Hf3ZrO8 [I-42m] | PBEsol (remark: doubtful) | hole conductivity effective mass (directional harmonic mean) 1.276 m_0
Li8PbO6 [#148], biaxially strained by -1% in the (11-20) plane | PBEsol | electron effective mass m* 0.68 m_0
RhNiCuAl [#99] | PBEsol | density of states within about 0.2 eV of the Fermi energy 0.728 states/eV per atom
HfZrSe4, sheet, +3% biaxial strain in its plane | rSCAN | calculated band gap Eg 1.06 eV
Li12WMoN8 [P-4m2] | PBEsol | calculated direct gap Eg,dir 2.918 eV
AlBAs2 [#12] | rev-vdW-DF2 | cell volume per atom 17.7 Å^3/atom
Nb5P6 [#193], (0001) plane strained biaxially by +1.5%, remaining dimensions unchanged | PBEsol | calculated band gap Eg 0.00 eV
1T-SnSe2 [#164], external pressure of 1 GPa | rSCAN | calculated band gap Eg 0.46 eV; vs expt.: SnSe2 (P-3m1): band gap = 1.0 eV (n-type)
In5GaTe2Se4, sheet, +3% biaxial strain in its plane | PBEsol (remark: doubtful) | ionization potential (IP) 5.76 eV
MgCdS2 [#160], biaxially strained by -1% in the (0001) plane | PBE | hole conductivity effective mass (directional harmonic mean) 0.477 m_0 | strain-induced change in total energy 1.623 meV/atom | mean in-plane stress (negative in compression) -1.006 GPa
Sn3C2Si [#156] | PBEsol | ρ_calc 6.164 g/cm³ | nearest-neighbor distance averaged over all atoms 2.124 Å | cell parameter a 3.240 Å | c 12.10 Å | ⟨d⟩ from the C site to its 4 NNs 1.941 Å
Co3Ni5B4 [Amm2] | PBEsol (remark: doubtful: it includes the strain energy of another functional's geometry) | heat of formation -0.31 eV per atom
Ru5Ni3Ag2 [#65], at the lattice parameters of Ru5Pt3Ag2 | PBE | density of states within about 0.2 eV of the Fermi energy 1.588 states/eV per atom
SnZnO2 [P4mm] | rev-vdW-DF2 | cell volume per atom 17.1 Å^3/atom
Al5NP3As [#44] | PET-OMat-S (machine-learned potential) | wavenumber of the lowest-lying optical phonon at the Brillouin zone centre (negative if imaginary) 81.82 cm^-1
MgAl2 [#227], biaxially strained by +1.5% in the (001) plane | SCAN | density of states within about 0.2 eV of the Fermi energy 0.336 states/eV per atom | strain-induced change in total energy 2.435 meV/atom | mean in-plane stress (negative in compression) 1.450 GPa
Eu3CdO4 [#221] | HSE06 | maximum local spin moment 6.721 μ_B
NbGe2 [#139] | SevenNet-l3i5 (machine-learned potential) | elastic constant C44 75.87 GPa
Ta2Mo2TiC5 [#139] | SevenNet-l3i5 (machine-learned potential) | cell volume per atom 10.7 Å^3/atom
InAgO [#67] | PBEsol | cell volume per atom 17.9 Å^3/atom
Ti4VCN4 [#71], (001) plane strained biaxially by +1.6%, remaining dimensions unchanged | PBEsol | calculated band gap Eg 0.00 eV
HfZrO4 [#115], biaxially strained by +1.2% in the (001) plane | PBEsol | static dielectric constant 106.9; vs expt.: Hf0.5Zr0.5O2 (orthorhombic Pca2_1 (ferroelectric), Pca21): static permittivity = 32 (film, 10 nm, 300 K, capacitance-electric field measurement)
C3Si2 [R3m] | r2SCANh | calculated direct gap Eg,dir 2.481 eV
PbZn2S2Se [#156], at the lattice parameters of HgZn2S2Se | PBEsol | calculated direct gap Eg,dir 1.059 eV
Bi2TaSbO8 [#8] | PBEsol | cell parameter a 14.97 Å | unit-cell parameter b 3.935 Å | c 5.537 Å | ρ_calc 8.643 g/cm³ | nearest-neighbor distance averaged over all atoms 2.016 Å | angle between the a and c axes of the conventional cell 90.43 deg
Zr3Hg [#223] | PBEsol | density of states within about 0.2 eV of the Fermi energy 0.735 states/eV per atom
AlB3N4 [#44], external pressure of 4.5 GPa | LDA | electron effective mass m* 0.47 m_0
ScBiFe2O6 [#146], antiferromagnetic order between adjacent (0001) planes | PBE | net magnetization 0.00 μ_B/atom
rock-salt SnSb [Fm-3m], +1% uniaxial strain along [001] | LDA (remark: without LO-TO splitting) | ω_max(Γ) 92 cm^-1
Ga6TeSe2S3, freestanding sheet, +1.6% uniaxial strain along the shortest lattice vector, other dimensions fixed | r2SCAN | electron effective mass m* 0.20 m_0
PdTe2, freestanding sheet | optB88-vdW | ionization potential (IP) 5.27 eV
SiSn [#225] | GFN1-xTB (tight binding) | ΔE relative to R-3m -85.25 meV/atom